GW (G0W0 from PBE) run on chloromagnesite (magnesium dichloride), +2.4% biaxial (0001) strain at constant perpendicular cell length finished: calculated band gap = 7.86 eV [measured: unstrained MgCl2 (R-3m): band gap = 7.5 eV (estimated from Cl K X-ray emission and absorption spectra)]
DFT (PBE) run on WNbS3Te in P3m1, No. 156 finished: calculated band gap = 0.00 eV
HSE06 hybrid DFT run on ZrTiSnSe6 (zirconium titanium tin selenide), nanosheet, under an in-plane biaxial strain of +1.2% finished: calculated band gap = 1.05 eV
DFT (PBE) run on delta-tungsten mononitride, uniaxial strain ∥ [11-20]: -0.75% finished: calculated band gap = 0.00 eV
DFT (PBE) run on WMoO6 (tungsten molybdenum oxide) in P4mm, No. 99 (remark: doubtful: the gap is so narrow that the bands may be crossed or inverted) finished: calculated band gap = 0.08 eV
DFT (PBEsol) run on Mg6S4SeTe in P3m1, No. 156 finished: calculated band gap = 1.13 eV
GW (G0W0 from PBE) run on Ru4GeSi3 in R3, No. 146, (11-20) plane strained biaxially by +2.4% (remark: doubtful: the step to a band edge, which was taken from another method's bands, may not hold here) finished: calculated band gap = 0.18 eV
revPBE run on titanium orthosilicate in C2, No. 5, cell parameters taken from SnSiO4 finished: calculated band gap = 4.02 eV
DFT (PBEsol) run on RuRhCo2Al4 in Pmm2 finished: calculated band gap = 0.00 eV
PBE0 run on MgZnSc4O8 (magnesium zinc scandium oxide) in F-43m, No. 216, uniaxial strain ∥ [001]: -1.2% finished: calculated band gap = 6.10 eV
DFT (PBE) run on tantalum mononitride in P-62m, No. 189, uniaxial strain ∥ [0001]: -1.6% finished: calculated band gap = 0.00 eV [measured: unstrained TaN (ε, hexagonal, P-62m): band gap = 0 eV (a metal, no gap)]
r2SCAN meta-GGA run on BaMn2P2 in I4/mmm finished: calculated band gap = 0.00 eV
HSE06@PBE run on cadmium(II) sulfate in Cmcm, No. 63 finished: calculated band gap = 4.95 eV
GW (G0W0 from PBE) run on HfSSe in P3m1 finished: calculated band gap = 1.25 eV
DFT (PBEsol) run on Pb3Ge5 (lead germanide) in Cm, No. 8 finished: calculated band gap = 0.00 eV
DFT (PBEsol) run on CuCo7 in P4/mmm finished: calculated band gap = 0.00 eV
HSEsol run on CoSi in P213, on the lattice of RhSi finished: calculated band gap = 0.00 eV
PBE+D3(BJ) run on Tl2SbBi in P4/mmm, No. 123, at 6 GPa finished: calculated band gap = 0.00 eV
WC run on Co3ZnF8 (cobalt zinc fluoride) in P2/m, No. 10, uniaxial strain ∥ [010]: -3% finished: calculated band gap = 0.31 eV
DFT (PBE) run on Sc2PbS4 (scandium lead sulfide) in Pnma, No. 62, uniaxial strain ∥ [001]: +1% finished: calculated band gap = 1.68 eV
HSE06 hybrid DFT run on W2Se3Te in P3m1, P3m1 order with 6% unlike pairs finished: calculated band gap = 1.19 eV
DFT (PBEsol) run on FeCoO3 (iron cobalt oxide) in R-3, No. 148 finished: calculated band gap = 0.00 eV
HSE06@PBE run on Sn2GeSi7 in Cm, +2% biaxial strain in the (010) plane, other dimensions held finished: calculated band gap = 0.77 eV
PBE+D3 run on Si8C7Ge in Pm, +2% biaxial strain in the (100) plane finished: calculated band gap = 0.00 eV
HSE06 hybrid DFT run on Na2PtO2 (sodium platinum oxide) in Immm, No. 71, uniaxial strain ∥ [001]: +0.5% (remark: doubtful: the k-points may have missed a band edge, or a crossing of bands) finished: calculated band gap = 3.13 eV
DFT (PBE) run on SnGe7 (tin germanide) in R3m, No. 160, (0001) plane strained biaxially by +3% finished: calculated band gap = 0.00 eV [measured: SnGe7 (alloy, Fd-3m): band gap = 0.44 eV (film, 295 K, micro-photoluminescence peak of the direct band-edge emission)]
r2SCAN meta-GGA run on In4PAs2Sb in P3m1, No. 156, P3m1 atomic arrangement with 10% mixed pairs finished: calculated band gap = 0.00 eV
r2SCAN+rVV10 run on lead zirconate titanate 50/50 in P4/mmm, No. 123 finished: calculated band gap = 2.00 eV
LAK run on tetragonal sodium niobium oxide in P4/mbm, No. 127 finished: calculated band gap = 2.29 eV [measured: NaNbO3 (Pbcm): band gap = 3.4 eV (approximate typical value)]
DFT (PBE) run on Sc3Al2N5 (scandium aluminum nitride) in Immm, No. 71, (001) plane strained biaxially by +1% finished: calculated band gap = 0.58 eV
DFT (PBEsol) run on lithium oxide chloride in Pm-3m, No. 221 finished: calculated band gap = 4.75 eV
HSE06@PBE run on Mo3WS8 in Pmm2, +1.6% biaxial strain in the (010) plane finished: calculated band gap = 1.20 eV